[HSE06+D3] YTeBr (Pmmn), -1% biaxial strain in the (001) plane: computed minimum vertical band gap = 2.069 eV, strain energy per atom = 1.992 meV per atom, average in-plane stress (tensile positive) = -0.889 GPa
[r²SCAN+D3(BJ)] Fr₄Na₄Te₃Se (I4mm), ε_[110] = +1%, uniaxial: computed minimum vertical band gap = 2.321 eV
[DFT-HSE06] MgZn₃Te₄ (Pm): computed minimum vertical band gap = 2.214 eV [experimental value: MgZn3Te4 (alloy, F-43m): band gap 2.4 eV (UV-vis-NIR transmittance)]
[LC-ωPBE] Ag3LiS2 (R-3m): computed minimum vertical band gap = 7.798 eV
[PBEsol+SOC] HfPt₃S₃Se₅ (Pm) (remark: doubtful: the gap is so narrow that the bands may be crossed or inverted): computed minimum vertical band gap = 0.449 eV
[DFT-HSE06] SrTiSi2O7 (Cmcm): computed minimum vertical band gap = 5.828 eV
[DFT-r2SCAN] Ga₂AlPAs₂ (I4̄m2), under an applied pressure of 2 GPa: computed minimum vertical band gap = 1.809 eV
[DD-r²SCANH] SnHgSe₂ (R3m): computed minimum vertical band gap = 0.770 eV
[DFT-HSE06] wurtzite-derived BeSiN₂: computed minimum vertical band gap = 6.683 eV
[DFT-HSE06] In₄S₄TeSe (Imm2): computed minimum vertical band gap = 2.472 eV
[DFT-HSE06] Zn2SeTe (P-4m2), +1.5% uniaxial strain along [001], other dimensions held: computed minimum vertical band gap = 1.894 eV [experimental value: unstrained ZnSe0.5Te0.5 (alloy, F-43m): band gap 2.3 eV]
[evGW0@r²SCAN] Au₂GeSSe₂ (Cmc2₁): computed minimum vertical band gap = 2.053 eV